## skutterudite SrRu<sub>4</sub>Sb<sub>12</sub>, As<sub>Sb</sub>, 1 in every 24 substituted
DFT (r2SCAN) results
density of electronic states g(E) within roughly 0.4 eV on either side of the Fermi level: 0.629 states/eV per atom

## MgCd<sub>2</sub>S<sub>2</sub>Te (space group P3m1)
DFT (PBEsol) results
lowest zone-centre optic mode frequency (negative when imaginary): 30.64 cm^-1

## ZnAl<sub>2</sub>Se<sub>4</sub> (space group P-42m), Al<sub>i</sub> (q = 0), calculated in a cell of 56 atoms
DFT-LDA results
calculated largest gap near E<sub>F</sub>: 1.018 eV
calculated highest occupied to lowest unoccupied eigenvalue gap: 0.000 eV
experiment: ZnAl2Se4 (I-4): band gap = 3.52 eV (at 13 K, by optical spectroscopy, on a single crystal)

## BaSrCdAs<sub>2</sub> (space group Cmc2<sub>1</sub>), (010)-oriented surface, thickness t = 8.7 Å
GW (G0W0@r2SCAN) results
calculated band-gap energy: 1.58 eV

## B2 PdAl (space group Pm-3m), Ga<sub>Pd</sub>, x_Ga = 12.5%
r2SCAN+SOC results
density of electronic states g(E) within roughly 0.4 eV on either side of the Fermi level: 0.257 states/eV per atom

## TiNb<sub>6</sub>Ga (space group Amm2), Al<sub>Ga</sub>, 1 in every 4 substituted
r2SCAN+SOC results
remark: doubtful: it includes the strain energy of another functional's geometry
ΔE<sub>sub</sub>: 0.11 eV

## InAlSe<sub>2</sub> (space group C2/c), (100)-oriented surface, thickness t = 12.0 Å
r2SCAN+rVV10 results
remark: doubtful: the gap is so narrow that the bands may be crossed or inverted
calculated band-gap energy: 0.04 eV

## NiVO<sub>4</sub> (space group Imma), Ti<sub>V</sub>, 1 in every 6 substituted
DFT (r2SCAN) results
lattice parameter a: 5.707 Å
lattice parameter b: 6.152 Å
lattice parameter c: 6.604 Å
average distance from the dopant site to its 6 nearest neighbors: 1.963 Å
change in average atomic volume: -1.054 %

## WCr<sub>4</sub> (space group I4/m), (110)-oriented surface, thickness t = 4.6 Å
PBEsol+DMFT results
maximum dynamically screened moment of a d shell in the paramagnetic state: 0.714 μB
largest equal-time local magnetic moment of any d shell: 2.213 μB
mass enhancement factor: 1.503

## NiAl (space group P-3m1), Vac<sub>Ni</sub> (q = 0) (next to 12 Ni), supercell of 54 atoms, under aluminum-rich conditions
DFT (PBEsol) results
formation energy E<sub>f</sub>: 1.56 eV

## MgCdSSe (space group P4/mmm), (110)-oriented surface, thickness t = 13.6 Å
DFT (r2SCAN) results
calculated smallest valence-to-conduction band gap at the same k-point: 1.206 eV

## Ba<sub>2</sub>Se<sub>3</sub> (space group P-1), (010)-oriented surface, thickness t = 9.8 Å
optB88-vdW results
remark: doubtful: it includes the strain energy of another functional's geometry
surface energy per unit area: 0.58 J m-2

## CoPt<sub>5</sub> (space group P-62m)
DFT (PBEsol) results
calculated band-gap energy: 0.00 eV

## TaMo6 (space group R-3)
EAM (force field) results
lowest zone-centre optic mode frequency (negative when imaginary): 104.2 cm^-1

## PbSn<sub>4</sub>Te<sub>5</sub> (space group I4/m)
DFT (r2SCAN) results
calculated band-gap energy: 0.29 eV

## YSbS<sub>3</sub> (space group P2<sub>1</sub>/m), (010)-oriented surface, thickness t = 12.2 Å
HISS results
IP: 5.65 eV

## Sc<sub>2</sub>RuSn (space group P4/mmm), (110)-oriented surface, thickness t = 6.8 Å
r2SCAN+SOC results
remark: doubtful
density of electronic states g(E) within roughly 0.2 eV on either side of the Fermi level: 0.689 states/eV per atom

## HfZrMo<sub>2</sub>O<sub>10</sub> (space group P-1)
WC results
calculated band-gap energy: 2.15 eV

## Hf2IrSi2 (space group C2/m)
DFT (r2SCAN) results
lattice parameter a: 8.808 Å
lattice parameter b: 8.806 Å
lattice parameter c: 4.164 Å

## Pb<sub>3</sub>SeTe<sub>2</sub> (space group P4/nmm)
hybrid DFT (HSE06) results
lattice parameter a: 4.539 Å
lattice parameter c: 19.18 Å
crystal density: 8.031 g/cm³
average nearest-neighbor distance: 3.134 Å
minimum nearest-neighbour distance: 3.044 Å

## SnGe<sub>5</sub>Si<sub>2</sub> (space group I-4)
r2SCANh results
calculated band-gap energy: 0.84 eV

## V<sub>5</sub>Cu (space group Cmmm), (010)-oriented surface, thickness t = 18.0 Å
HISS results
E<sub>vac</sub> − E<sub>F</sub>: 4.49 eV

## In<sub>8</sub>N<sub>4</sub>P<sub>2</sub>SbAs (space group Cm)
PET-OMAD-S (machine-learned potential) results
polycrystalline shear modulus in the Voigt-Reuss-Hill approximation: 23.64 GPa
E<sub>Hill</sub>: 64.23 GPa
maximum phonon frequency at Γ (simulation cell): 505.2 cm^-1
formation energy referenced to the R3m phases of In<sub>4</sub>N<sub>2</sub>PAs and In<sub>4</sub>N<sub>2</sub>PSb: 3.575 meV atom⁻¹
ν<sub>VRH</sub>: 0.358
polycrystalline longitudinal sound velocity: 4.210 km s⁻¹

## CaRuP, (100) thin film, ca. 12 Å thick, in the ordered crystal's own setting, outermost Ca sites occupied by La
DFT (r2SCAN) results
E<sub>vac</sub> − E<sub>F</sub>: 2.62 eV

## Cd2HgS2Te (space group Imm2)
DFT (r2SCAN) results
electron band mass: 0.08 m_0

## ZnAl (space group P4/mmm), (110)-oriented surface, thickness t = 7.9 Å
SOGGA results
E<sub>vac</sub> − E<sub>F</sub>: 4.50 eV

## Ti<sub>5</sub>Co<sub>6</sub>Cu (space group Immm), (001)-oriented surface, thickness t = 6.0 Å
DFT (PBEsol) results
density of electronic states g(E) within roughly 0.2 eV on either side of the Fermi level: 1.046 states/eV per atom

## BaMgAsF (space group P4/nmm)
r2SCAN+SOC results
remark: doubtful: it includes the strain energy of another functional's geometry
enthalpy of formation: -2.32 eV atom⁻¹

## Pd3AuP8 (space group R-3), neutral Au-on-Pd antisite, 24-atom cell
hybrid DFT (HSE06) results
density of electronic states g(E) within roughly 0.4 eV on either side of the Fermi level: 0.343 states/eV per atom

## ZrNi<sub>4</sub>Ag (space group F-43m)
DFT (r2SCAN) results
density of electronic states g(E) within roughly 0.4 eV on either side of the Fermi level: 0.694 states/eV per atom

## Tl<sub>2</sub>ZrSe<sub>3</sub> (space group P2<sub>1</sub>/m), (010)-oriented surface, thickness t = 4.0 Å
HSE03 results
calculated smallest valence-to-conduction band gap at the same k-point: 2.448 eV

## Mg2CdHgTe4 (space group P3m1)
r2SCAN+D3(BJ)+SOC results
electron band mass: 0.10 m_0